{"compound": "beta-cesium sulfate", "expt.": "a = 6.26 Å (oP28, on the paper's own axes)", "method": "PBE+D3", "a-axis lattice constant [angstrom]": 8.297, "lattice parameter b [angstrom]": 6.283, "cell length c [angstrom]": 11.015}
{"compound": "Li2MoO4", "space_group": "R-3", "expt.": "a = 14.33, c = 9.584 Å", "method": "HSE06+D3", "a-axis lattice constant [angstrom]": 14.139, "cell length c [angstrom]": 9.450}
{"compound": "hexagonal BaTiSi₃O₉", "space_group": "No. 188", "expt.": "a = 6.64, c = 9.754 Å (benitoite, low-pressure hexagonal, single crystal, 294 K, single-crystal X-ray diffraction)", "method": "r2SCAN+rVV10", "a-axis lattice constant [angstrom]": 6.631, "cell length c [angstrom]": 9.776}
{"compound": "hcp technetium", "expt.": "a = 2.74, c = 4.399 Å (hcp, 293 K)", "method": "optB86b-vdW", "a-axis lattice constant [angstrom]": 2.739, "cell length c [angstrom]": 4.381}
{"compound": "vacancy-ordered double perovskite rubidium hexabromotellurate", "expt.": "a = 10.713 Å (X-ray diffraction)", "method": "r2SCAN0", "a-axis lattice constant [angstrom]": 10.839}
{"compound": "monoclinic Pb₂Nb₂O₃(SeO₃)₄", "space_group": "No. 15", "method": "revTPSS", "a-axis lattice constant [angstrom]": 26.798, "lattice parameter b [angstrom]": 7.121, "cell length c [angstrom]": 7.726, "angle between the a and c axes [degrees]": 94.24}
{"compound": "LiEuPSe4", "space_group": "Ama2", "expt.": "a = 10.559, b = 10.415, c = 6.492 Å (crystal structure refinement, on the paper's own axes)", "method": "r2SCAN+D4", "a-axis lattice constant [angstrom]": 9.766, "lattice parameter b [angstrom]": 9.860, "cell length c [angstrom]": 7.371}
{"compound": "α-sodium molybdate", "expt.": "a = 9.108 Å (spinel, 298 K)", "method": "r2SCAN+D4", "a-axis lattice constant [angstrom]": 9.036}
{"compound": "CdI2-type VCl2", "space_group": "P-3m1", "expt.": "a = 3.601, c = 5.835 Å (CdI2 type)", "method": "vdW-DF-cx", "a-axis lattice constant [angstrom]": 3.443, "cell length c [angstrom]": 5.970}
{"compound": "Na2Ta4O11", "space_group": "R-3c", "expt.": "a = 6.209, c = 36.619 Å (diffraction)", "method": "vdW-DF3-opt2", "a-axis lattice constant [angstrom]": 6.221, "cell length c [angstrom]": 36.830}
{"compound": "monoclinic selenium tetrachloride (SeCl₄)", "space_group": "No. 15", "method": "r2SCAN+D3", "a-axis lattice constant [angstrom]": 16.358, "lattice parameter b [angstrom]": 9.985, "cell length c [angstrom]": 14.713, "angle between the a and c axes [degrees]": 116.78}
{"compound": "half-Heusler titanium cobalt antimonide", "space_group": "No. 216", "expt.": "a = 5.883 Å (C1b half-Heusler, X-ray powder diffraction)", "method": "BLYP", "a-axis lattice constant [angstrom]": 5.979}
{"compound": "tetragonal strontium carbide", "expt.": "a = 4.11 Å", "method": "vdW-DF3-opt2", "a-axis lattice constant [angstrom]": 4.060, "cell length c [angstrom]": 6.768}
{"compound": "delta-yttrium sulfide", "method": "SCAN", "a-axis lattice constant [angstrom]": 10.188, "lattice parameter b [angstrom]": 4.030, "cell length c [angstrom]": 17.626, "angle between the a and c axes [degrees]": 98.65}
{"compound": "triclinic Rb₂In₂(Te₄O₁₀)(TeO₃)₂", "space_group": "No. 2", "method": "DFT-PBEsol", "a-axis lattice constant [angstrom]": 5.781, "lattice parameter b [angstrom]": 7.567, "cell length c [angstrom]": 11.084, "lattice angle α [degrees]": 79.00, "angle between the a and c axes [degrees]": 89.70, "lattice angle γ [degrees]": 71.52}
{"compound": "orthorhombic BaGd₂ZnO₅", "space_group": "No. 62", "expt.": "a = 12.497, b = 5.776, c = 7.16 Å (diffraction, on the paper's own axes)", "method": "DFT-r2SCAN", "a-axis lattice constant [angstrom]": 12.468, "lattice parameter b [angstrom]": 5.768, "cell length c [angstrom]": 7.150}
{"compound": "orthorhombic BaEu₂ZnO₅", "space_group": "No. 62", "expt.": "a = 7.179, b = 12.536, c = 5.791 Å (orthorhombic green phase (BaY2CuO5 type), (Pbnm setting, x-ray powder Rietveld refinement, on the paper's own axes)", "method": "HSE06+D3", "a-axis lattice constant [angstrom]": 12.382, "lattice parameter b [angstrom]": 5.719, "cell length c [angstrom]": 7.106}
{"compound": "orthorhombic iridium diselenide (IrSe₂)", "space_group": "No. 62", "expt.": "a = 20.94, b = 3.74, c = 5.93 Å (diffraction, on the paper's own axes)", "method": "rVV10", "a-axis lattice constant [angstrom]": 21.509, "lattice parameter b [angstrom]": 3.836, "cell length c [angstrom]": 6.088}
{"compound": "trigonal bismuth telluroiodide (BiTeI)", "space_group": "No. 156", "expt.": "a = 4.31, c = 6.83 Å (CdI2 type (C6))", "method": "OFR2", "a-axis lattice constant [angstrom]": 4.341, "cell length c [angstrom]": 7.016}
{"compound": "B2 YRh", "space_group": "No. 221", "expt.": "a = 3.41 Å (CsCl type, 298 K)", "method": "r2SCAN0", "a-axis lattice constant [angstrom]": 3.414}
{"compound": "wurtzite InN", "space_group": "P63mc", "expt.": "a = 3.545 Å (300 K)", "method": "revTPSS", "a-axis lattice constant [angstrom]": 3.558, "cell length c [angstrom]": 5.730}
{"compound": "hexagonal sodium beta-alumina (NaAl₁₁O₁₇)", "space_group": "No. 194", "expt.": "a = 5.594, c = 22.53 Å (β alumina, nonstoichiometric, 29% excess soda)", "method": "vdW-DF2", "a-axis lattice constant [angstrom]": 5.706, "cell length c [angstrom]": 22.977}
{"compound": "D8m Cr₅Si₃", "expt.": "a = 9.19 Å (tI32)", "method": "PBE+D3", "a-axis lattice constant [angstrom]": 8.981, "cell length c [angstrom]": 4.527}
{"compound": "scheelite-type strontium tungstate", "expt.": "a = 5.4 Å (tetragonal)", "method": "PBE+U", "a-axis lattice constant [angstrom]": 5.498, "cell length c [angstrom]": 12.082}
{"compound": "alamosite (lead metasilicate)", "expt.": "a = 11.195, b = 7.037 Å (single crystal, single-crystal X-ray diffraction, on the paper's own axes)", "method": "DFT-PBE", "a-axis lattice constant [angstrom]": 11.415, "lattice parameter b [angstrom]": 7.184, "cell length c [angstrom]": 13.239, "angle between the a and c axes [degrees]": 119.53}
{"compound": "perovskite rubidium cobalt fluoride", "expt.": "a = 4.127 Å", "method": "revPBE", "a-axis lattice constant [angstrom]": 4.244}
{"compound": "Na2CdGe2Se6", "space_group": "Cc", "method": "r2SCAN-L", "a-axis lattice constant [angstrom]": 7.630, "lattice parameter b [angstrom]": 13.278, "cell length c [angstrom]": 12.223, "angle between the a and c axes [degrees]": 98.42}
{"compound": "tetragonal ordered In₀.₅Al₀.₅P", "space_group": "No. 122", "method": "DFT-HSE06", "a-axis lattice constant [angstrom]": 5.684, "cell length c [angstrom]": 11.312}
{"compound": "chalcopyrite copper gallium sulfide", "expt.": "a = 5.36, c = 10.49 Å (tetragonal)", "method": "r2SCANh", "a-axis lattice constant [angstrom]": 5.324, "cell length c [angstrom]": 10.495}
{"compound": "YbAl2", "space_group": "Fd-3m", "expt.": "a = 7.884 Å (powder XRD)", "method": "DFT-PBEsol", "a-axis lattice constant [angstrom]": 7.788}
{"compound": "trigonal cesium hexafluorohafnate (Cs₂HfF₆)", "space_group": "No. 164", "expt.": "a = 6.39, c = 5 Å (hexagonal, powder, X-ray diffraction card)", "method": "r2SCAN+rVV10", "a-axis lattice constant [angstrom]": 6.320, "cell length c [angstrom]": 4.887}
{"compound": "GaF3", "space_group": "R-3c", "expt.": "a = 5, c = 12.97 Å (VF3 type)", "method": "revTPSS", "a-axis lattice constant [angstrom]": 5.069, "cell length c [angstrom]": 13.183}